compound  space group  case  functional  remark  result  lab value
orthorhombic CuGeO3  -  -  LDA  not the ground state; doubtful  calculated largest eigenvalue gap in the neighborhood of the Fermi level 0.375 eV  optical gap = 3.5 eV (roughly, at an unstated temperature, from the absorption edge)
Cd4ZnS5  #82  substitutional nitrogen impurity at the sulfur site (N_S) (next to 4 Cd), 6.67% N doping  PBEsol+D3  -  calculated largest eigenvalue gap in the neighborhood of the Fermi level 1.270 eV; calculated occupied-unoccupied gap 0.000 eV  -
BaSr3Ti4O12  #123  substitutional calcium impurity at the strontium site (Ca_Sr) (site 1 of 2), site fraction 1/6  r²SCAN+rVV10  -  calculated largest eigenvalue gap in the neighborhood of the Fermi level 2.231 eV; calculated occupied-unoccupied gap 2.231 eV  Ba0.25Sr0.75TiO3 (alloy, Pm-3m): band gap = 3.4 eV (film, UV-vis spectrophotometry)
Al5PSb4  #82  neutral antimony antisite on the aluminum site (Sb_Al) (next to 4 Sb), 40 atoms per supercell  HISS  -  calculated largest eigenvalue gap in the neighborhood of the Fermi level 1.198 eV; calculated occupied-unoccupied gap 0.590 eV  -